Computed values

DFT (PBEsol) run on rhombohedral Ta3V3GaGe (space group R3) finished: unit cell dimension a = 7.022 angstrom, lattice parameter c = 8.453 angstrom, calculated density = 11.56 g cm⁻³, ⟨d_NN⟩ = 2.529 angstrom
PET-OMat-S+D3(BJ) (machine-learned potential) run on trigonal In2AlSbAs2 (space group P3m1), under biaxial strain of +0.8% in the (0001) plane (remark: without LO-TO splitting) finished: highest optical phonon frequency at Γ = 342 cm^-1
DFT (r2SCAN) run on monoclinic ordered Ga0.2Al0.8P (space group Cm) (remark: doubtful: it includes the strain energy of another functional's geometry) finished: ΔE_f = -0.70 eV atom⁻¹
DFT (r2SCAN) run on Heusler MnNi2Sb finished: net magnetization = 1.08 μB/atom; vs measured: saturation moment per atom 0.825 μB
DFT (r2SCAN) run on cubic ScGe2TaO6 (space group Fm-3m) (remark: doubtful) finished: hole effective mass (harmonic mean over directions) = 1.582 m_e
DFT (r2SCAN) run on rhombohedral PtFe (space group R-3m), -3% biaxial strain parallel to (0001), zero out-of-plane strain (remark: not the ground state) finished: net magnetization = 0.00 μB/atom; vs measured: unstrained PtFe (L1_0, P4/mmm): saturation moment per atom 1.7 μB (approximate value, magnetometry)
MACE-MPA-0 (machine-learned potential) run on hexagonal MnTe (space group P63/mmc), strained +3.38% in shear between [0001] and [11-20] finished: energy difference ΔE with respect to the unstrained lattice = 2.147 meV/atom, shearing stress (τ) = 0.854 GPa
DFT (PBEsol) run on CaZrO2Se (space group P4/mmm) finished: volume = 18.1 Å3/atom
DFT (LDA) run on orthorhombic NbMo3 (space group Cmmm), uniaxial strain ∥ [010]: +2%, transverse dimensions constant finished: density of electronic states g(E) within roughly 0.2 eV on either side of the Fermi level = 0.523 states/eV per atom, mean magnitude of the group velocity on the Fermi surface = 6.986 10⁵ m/s
DFT (PBEsol) run on HfGeO4 (space group C2/m) (remark: without LO-TO splitting) finished: highest optical phonon frequency at Γ = 909 cm^-1
DFT (PBEsol) run on hexagonal ordered In0.25Sc0.75N (space group P-6m2) (remark: without LO-TO splitting) finished: highest optical phonon frequency at Γ = 595 cm^-1
MACE-MPA-0 (machine-learned potential) run on hexagonal ordered Ba0.5Sr0.5HfS3 (space group P-6m2) finished: lowest ω_opt(Γ) (< 0 if imaginary) = -101.1 cm^-1
DFT (PBE) run on rhombohedral Mn3SbBi (space group R-3m) finished: net magnetization = 1.84 μB/atom
DFT (PBEsol) run on orthorhombic YTaO4 (space group Cmmm) finished: lowest ω_opt(Γ) (< 0 if imaginary) = -97.74 cm^-1, average high-frequency dielectric constant = 4.916, direction-averaged n(0) = 2.217
DFT (PBE) run on tetragonal V5Cu4Ga4 (space group I4/m) finished: net magnetization = 0.00 μB/atom
DFT (PBE) run on NbN (space group I41md), -2.25% biaxial strain in the (001) plane finished: lattice strain Δd/d_0 of the (001) planes = 1.079 %
PET-OMat-S (machine-learned potential) run on monoclinic ordered PtNiGe0.5Si1.5 (space group Pm), under biaxial strain of -0.8% in the (100) plane finished: volume = 14.1 Å3/atom
DFT (LDA) run on hexagonal Pb2Bi (space group P6/mmm) (remark: doubtful) finished: density of electronic states g(E) within roughly 0.2 eV on either side of the Fermi level = 0.713 states/eV per atom, mean magnitude of the group velocity on the Fermi surface = 8.972 10⁵ m/s
DFT (PBE) run on rhombohedral Mn3FeSi4 (space group R3), uniaxial [0001] strain of +1% finished: mean transverse strain ε_trans = -0.224 %
RPBE run on wurtzite ZnTe (space group P63mc) finished: C44 = 12.39 GPa, Poisson's ratio (Hill) = 0.293, speed of sound (longitudinal, polycrystalline) = 3.330 km/s, polycrystalline shear wave velocity = 1.803 km/s, θ_D^el = 188.4 K; vs measured: ZnTe (F-43m): Poisson's ratio 0.31, longitudinal speed of sound 3.8 km/s (298 K); ZnTe (zincblende, F-43m): Debye temperature 223 K (from elastic constants, low-temperature limit)
PET-OMat-S+D3(BJ) (machine-learned potential) run on SnO2 (space group P3221) finished: volume = 16.3 Å3/atom; vs measured: SnO2 (P42/mnm): volume 11.91 Å³/atom (diffraction)
DFT (PBE) run on orthorhombic InSn5 (space group F222), under biaxial strain of -2% in the (001) plane finished: density of electronic states g(E) within roughly 0.2 eV on either side of the Fermi level = 0.509 states/eV per atom, energy difference ΔE with respect to the unstrained lattice = 5.907 meV/atom, avg. in-plane stress (+ = tension) = -1.667 GPa
PET-OMat-S+D3(BJ) (machine-learned potential) run on orthorhombic Rb2Ni3S4 (space group Fmmm), uniaxial [010] strain of -2.25% finished: volume = 21.2 Å3/atom
LDA+SOC run on trigonal Ga5AlAs6 (space group P3m1), +2.4% biaxial strain parallel to (0001), zero out-of-plane strain finished: theoretical band gap E_g = 0.00 eV
rSCAN run on ThCr2Si2-type BaCu2S2 finished: theoretical band gap E_g = 0.69 eV; vs measured: BaCu2S2 (phase not stated): band gap 2.3 eV
SevenNet-l3i5+D3(BJ) (machine-learned potential) run on rhombohedral ScAlO3 (space group R3c) finished: lowest ω_opt(Γ) (< 0 if imaginary) = 235.2 cm^-1
PBE0 run on In2TeS (space group Fmmm), +0.8% uniaxial strain along [001] finished: theoretical band gap E_g = 0.95 eV
PET-MAD-S 1.6 (machine-learned potential) run on HfS2 (space group Fd-3m) finished: speed of sound (longitudinal, polycrystalline) = 3.902 km/s, polycrystalline shear wave velocity = 2.300 km/s, θ_D^el = 266.3 K
DFT (PBE) run on Ni2FeCo (space group Pmm2) finished: volume = 11.1 Å3/atom
DFT (r2SCAN) run on GeSb2S4 (space group R3m) (remark: doubtful: the gap is so narrow that the bands may be inverted) finished: electron effective mass m* = 0.27 m_e
DFT (PBE) run on rhombohedral ordered Cd0.5Hg0.5Se (space group R3m) finished: C44 = 12.37 GPa, Poisson's ratio (Hill) = 0.352, speed of sound (longitudinal, polycrystalline) = 3.121 km/s, polycrystalline shear wave velocity = 1.491 km/s, θ_D^el = 160.1 K
DFT (LDA) run on anhydrite (CaSO4) (space group Cmcm), +1.6% uniaxial strain along [100], other dimensions held finished: electron effective mass m* = 0.53 m_e